Within r²SCAN, orthorhombic Al₂Ca₃Zn₉ (Immm, no. 71) (remark: metallic, and in good metals electrons carry most of the heat) is found to have a bulk over shear modulus of 1.86, a longitudinal sound speed of 4.69 km/s, a transverse sound speed of 2.62 km/s, a mean sound speed of 2.92 km/s, a Debye temperature of 330 K and a minimum lattice thermal conductivity of 0.80 W/(m K).
Mn2Ni9In (P4/mmm) was studied in r²SCAN (remark: metallic, and in good metals electrons carry most of the heat), where its bulk over shear modulus equals 2.08, its longitudinal sound speed equals 5.77 km/s, its transverse sound speed equals 3.12 km/s, its mean sound speed equals 3.48 km/s, its Debye temperature equals 457 K and its minimum lattice thermal conductivity equals 1.3 W/(m K).
Within r²SCAN, Ni3In (P63/mmc) (remark: metallic, and in good metals electrons carry most of the heat) is found to have a bulk over shear modulus of 2.59, a longitudinal sound speed of 5.16 km/s, a transverse sound speed of 2.61 km/s, a mean sound speed of 2.92 km/s, a Debye temperature of 373 K and a minimum lattice thermal conductivity of 1.1 W/(m K). Experiment gives Ni3In (P63/mmc) a Debye temperature of 297 K (single crystal, calorimetric, low-temperature specific heat).
Within r²SCAN, cubic AlMn₂Nb (Fm3̄m, no. 225) (remark: metallic, and in good metals electrons carry most of the heat) is found to have a bulk over shear modulus of 1.61, a longitudinal sound speed of 5.43 km/s, a transverse sound speed of 3.17 km/s, a mean sound speed of 3.51 km/s, a Debye temperature of 424 K and a minimum lattice thermal conductivity of 1.1 W/(m K).
hexagonal BGeNi₃ (P6₃/mmc, no. 194) was studied in r²SCAN (remark: metallic, and in good metals electrons carry most of the heat), where its bulk over shear modulus equals 2.57, its longitudinal sound speed equals 6.12 km/s, its transverse sound speed equals 3.10 km/s, its mean sound speed equals 3.47 km/s, its Debye temperature equals 473 K and its minimum lattice thermal conductivity equals 1.4 W/(m K).
tetragonal BiCMgSc₂ (P4/mmm, no. 123) was studied in r²SCAN (remark: metallic, and in good metals electrons carry most of the heat), where its bulk over shear modulus equals 1.33, its longitudinal sound speed equals 5.57 km/s, its transverse sound speed equals 3.41 km/s, its mean sound speed equals 3.77 km/s, its Debye temperature equals 423 K and its minimum lattice thermal conductivity equals 0.98 W/(m K).
orthorhombic AlCu₆Ga (Pmm2, no. 25) was studied in r²SCAN (remark: metallic, and in good metals electrons carry most of the heat), where its bulk over shear modulus equals 3.00, its longitudinal sound speed equals 5.15 km/s, its transverse sound speed equals 2.48 km/s, its mean sound speed equals 2.78 km/s, its Debye temperature equals 361 K and its minimum lattice thermal conductivity equals 1.1 W/(m K).
Sr2FeN2 (C2/m) was studied in r²SCAN, where its bulk over shear modulus equals 1.91, its longitudinal sound speed equals 4.66 km/s, its transverse sound speed equals 2.59 km/s, its mean sound speed equals 2.88 km/s, its Debye temperature equals 326 K and its minimum lattice thermal conductivity equals 0.79 W/(m K).